{"formula": "CuScO2", "sg": "P63/mmc, no. 194", "case": "with the lattice vectors of CuInO2", "xc": "MACE-MPA-0 (machine-learned potential)", "G_VRH [GPa]": 41.92, "Hill-averaged Young's modulus [GPa]": 108.0, "elastic stiffness constant C11 [GPa]": 143.9, "elastic stiffness constant C12 [GPa]": 39.91, "elastic stiffness constant C13 [GPa]": 47.32, "elastic stiffness constant C33 [GPa]": 222.6}
{"formula": "LaAlO3", "sg": "I4/mcm, no. 140", "xc": "PBEsol", "a [Å]": 5.329, "unit-cell parameter c [Å]": 7.593, "theoretical density [g/cc]": 6.588, "nearest-neighbor distance averaged over all atoms [Å]": 2.022, "measured": "LaAlO3 (perovskite, R-3c): density = 6.532 g/cm³ (from unit-cell volume)"}
{"formula": "AgNiAl3", "sg": "P3m1, no. 156", "xc": "PBEsol", "heat of formation [eV/atom]": -0.33}
{"formula": "SiGe", "sg": "P3m1", "case": "at 1 GPa", "xc": "Tersoff (force field)", "V/N [A^3/atom]": 21.0}
{"formula": "MgCr4Te8", "sg": "R-3m, no. 166", "xc": "PBE", "heat of formation [eV/atom]": -0.25}
{"formula": "Ge5As3", "sg": "Pm-3m, no. 221", "xc": "PBE", "theoretical density [g/cc]": 6.072, "nearest-neighbor distance averaged over all atoms [Å]": 2.719, "a [Å]": 5.438, "avg. 1NN shell distance (Ge site) [Å]": 2.719}
{"formula": "LiAg2Tl", "sg": "I4/mmm, no. 139", "xc": "SevenNet-l3i5 (machine-learned potential)", "elastic stiffness constant C44 [GPa]": 18.43, "ν (Hill average)": 0.397, "isotropic aggregate V_P [km s⁻¹]": 2.722, "aggregate shear-wave velocity V_S [km s⁻¹]": 1.127, "Debye temperature (elastic) [K]": 142.1}
{"formula": "Ca2ZnN2", "sg": "I4/mmm, no. 139", "xc": "PBEsol", "remark": "without LO-TO splitting", "maximum zone-center phonon frequency (no LO-TO splitting) [cm⁻¹]": 679}
{"formula": "A15 Mo3Ga", "xc": "r2SCAN", "heat of formation [eV/atom]": -0.19, "measured": "formation enthalpy = -66.4 kJ/mol, or -0.172 eV/atom (powder, high-temperature direct synthesis calorimetry)"}
{"formula": "Sn7Ge2Si7", "sg": "P3m1, no. 156", "xc": "GFN1-xTB (tight binding)", "frequency of the lowest Γ-point optical mode (negative values denote imaginary frequencies) [cm⁻¹]": 17.44}
{"formula": "Sr2HfSnO6", "sg": "I4/m, no. 87", "xc": "PBEsol", "V/N [A^3/atom]": 13.4}
{"formula": "Pt5SSe6Te3", "sg": "P3m1, no. 156", "case": "under biaxial strain of +0.5% in the (0001) plane", "xc": "r²SCAN+D3(BJ)", "remark": "doubtful", "unit-cell parameter c [Å]": 25.71, "out-of-plane strain normal to (0001) [%]": -1.496}
{"formula": "TiVSiGe", "sg": "Pm", "case": "-1.6% biaxial strain in the (010) plane", "xc": "PBEsol", "average DOS within approximately ±0.2 eV of the Fermi level [states/eV per atom]": 0.707, "mean magnitude of the group velocity on the Fermi surface [10⁵ m/s]": 3.252, "energy difference ΔE with respect to the unstrained lattice [meV/atom]": 3.208, "avg. in-plane stress (+ = tension) [GPa]": -1.919}
{"formula": "HfO2", "sg": "Pca21", "xc": "HSE06@PBE", "computed E_gap [eV]": 6.25, "measured": "HfO2 (phase not stated): band gap = 5.55 eV"}
{"formula": "Li3P", "sg": "Fm-3m, no. 225", "xc": "PBE", "bulk modulus B_0 [GPa]": 45, "measured": "Li3P (hexagonal Na3As-type, P63/mmc): bulk modulus = 30 GPa (powder, 300 K, XRD pressure-volume data)"}
{"formula": "Al4N3F3", "sg": "C2, no. 5", "case": "under biaxial strain of -1% in the (001) plane", "xc": "PBEsol", "computed E_g (direct) [eV]": 3.045}
{"formula": "CoNiGeSi", "sg": "P21, no. 4", "case": "under biaxial strain of +3% in the (010) plane, other dimensions fixed", "xc": "PBEsol", "average DOS within approximately ±0.2 eV of the Fermi level [states/eV per atom]": 0.491, "energy difference ΔE with respect to the unstrained lattice [meV/atom]": 24.54, "avg. in-plane stress (+ = tension) [GPa]": 10.39}
{"formula": "Si3CO8", "sg": "Cmmm, no. 65", "xc": "PBE", "remark": "doubtful: it includes the strain energy of another functional's geometry", "heat of formation [eV/atom]": -1.71}
{"formula": "Ga6AlP2As5", "sg": "Cm, no. 8", "case": "uniaxially strained by +1% along [100]", "xc": "PBEsol", "V/N [A^3/atom]": 22.4}
{"formula": "AuMn", "sg": "Pm-3m, no. 221", "case": "with the lattice vectors of NiMn", "xc": "r2SCAN", "magnetic moment per atom [μB/atom]": 1.97}
{"formula": "Na", "sg": "Im-3m", "xc": "MACE-MPA-0 (machine-learned potential)", "V/N [A^3/atom]": 36.6, "measured": "volume = 39.49 Å³/atom (293 K, diffraction)"}
{"formula": "quaternary Heusler MnCoNiSn", "xc": "rVV10", "average DOS within approximately ±0.2 eV of the Fermi level [states/eV per atom]": 0.879, "mean magnitude of the group velocity on the Fermi surface [10⁵ m/s]": 3.137, "spin polarization near E_F [%]": -46.08, "highest spin magnetic moment among all atomic sites [μB]": 3.396}
{"formula": "RuCo5", "sg": "Amm2, no. 38", "case": "under biaxial strain of +3% in the (100) plane", "xc": "SevenNet-l3i5 (machine-learned potential)", "V/N [A^3/atom]": 12.0}
{"formula": "rutile GeO2", "sg": "P42/mnm, no. 136", "xc": "HSE06", "computed E_gap [eV]": 3.16, "measured": "optical gap = 5.35 eV (rutile, direct-allowed transition)"}
{"formula": "MnPS3", "sg": "C2/m, no. 12", "case": "under biaxial strain of +1% in the (001) plane", "xc": "HSE03", "magnetic moment per atom [μB/atom]": 0.00}
{"formula": "Ca2ZrTiO6", "sg": "Amm2, no. 38", "case": "with the lattice vectors of Pb2ZrTiO6", "xc": "HSE06", "computed E_gap [eV]": 4.46}
{"formula": "LiNbO3", "sg": "P4mm, no. 99", "xc": "PBEsol", "remark": "doubtful: the cells may differ in a second way, such as a distortion that only some of them made, so their differences needn't come from the stated change", "V/N [A^3/atom]": 12.4, "measured": "LiNbO3 (R3c): volume = 10.61 Å³/atom (293 K, diffraction)"}
{"formula": "CuGeSb2Te5", "sg": "P3m1", "case": "-1% uniaxial strain along [1-100]", "xc": "rev-vdW-DF2", "strain averaged over the two transverse directions [%]": 0.419}
{"formula": "BN", "sg": "P-6m2, no. 187", "case": "under biaxial strain of +1.5% in the (0001) plane", "xc": "GFN1-xTB (tight binding)", "remark": "without LO-TO splitting", "maximum zone-center phonon frequency (no LO-TO splitting) [cm⁻¹]": 1168, "measured": "unstrained BN (hexagonal, AA' stacking, P63/mmc): highest zone-centre phonon = 1366 cm⁻¹ (Raman spectroscopy)"}
{"formula": "TaFe6Si6", "sg": "P6/mmm, no. 191", "xc": "PET-OMat-S (machine-learned potential)", "remark": "not the ground state", "G_VRH [GPa]": 89.02, "Hill-averaged Young's modulus [GPa]": 229.9, "elastic stiffness constant C11 [GPa]": 279.0, "elastic stiffness constant C12 [GPa]": 169.1, "elastic stiffness constant C13 [GPa]": 102.4, "elastic stiffness constant C33 [GPa]": 345.6}
{"formula": "ZnHfO3", "sg": "R3c, no. 161", "xc": "HSE06@PBE", "computed E_g (direct) [eV]": 5.438}
{"formula": "Ta2NbN3", "sg": "P-6, no. 174", "case": "under biaxial strain of -1.2% in the (0001) plane", "xc": "PBE", "a [Å]": 5.172, "unit-cell parameter c [Å]": 2.941, "theoretical density [g/cc]": 12.11, "nearest-neighbor distance averaged over all atoms [Å]": 2.076, "minimum distance from Ta to its nearest neighbors [Å]": 2.031, "longest Ta–neighbour distance in the first coordination sphere [Å]": 2.160}